Computed values

ordered CdAs0.25P1.75 (P2, #3); HSE06; theoretical E_gap: 1.34 eV
K3H3Br2ClI3 (P1, #1); PBEsol; average nearest-neighbor distance for bromine atoms: 1.551 angstrom
barium monotelluride (Pm-3m, #221), under 3 GPa; r²SCAN+D3(BJ); average volume per atom: 35.0 Å3/atom [experimental value: BaTe (Fm-3m) at ambient pressure: volume = 42.62 Å³/atom (diffraction)]
Sn4Sr (I4/mmm, #139); r2SCAN; heat of formation: -0.23 eV per atom
ScCaLiF6 (P3, #143); PET-MAD-S 1.6 (machine-learned potential); average volume per atom: 10.5 Å3/atom
Cu4SnSiS6 (Cm), -1.2% biaxial strain in the (001) plane; PET-OMat-S (machine-learned potential); strain energy: 2.173 meV per atom; average in-plane stress (tensile positive): -1.563 GPa
ordered LaIn0.5Al0.5 (P4/mmm, #123); PBEsol; average volume per atom: 28.0 Å3/atom
InTaO4 (Cmmm), +4.5% biaxial strain in the (001) plane, other dimensions held; PET-OMAD-S+D3(BJ) (machine-learned potential); strain energy: 54.93 meV per atom; average in-plane stress (tensile positive): 14.35 GPa
AlCo2La2Si (P4mm, #99); TM; average volume per atom: 20.0 Å3/atom
NiRh2CoLa2 (C2/m, #12), uniaxial [010] strain of +0.8%; MACE-MPA-0 (machine-learned potential); lowest optical-branch frequency at the BZ center (negative for an imaginary mode): 71.84 1/cm
B2AsSb (R3m, #160), biaxially strained by +2.4% in the (0001) plane; sX-LDA; theoretical direct gap Eg,dir: 1.305 eV
Mn2MgP2 (P-3m1, #164); LDA; total magnetic moment per atom: 0.44 μB/atom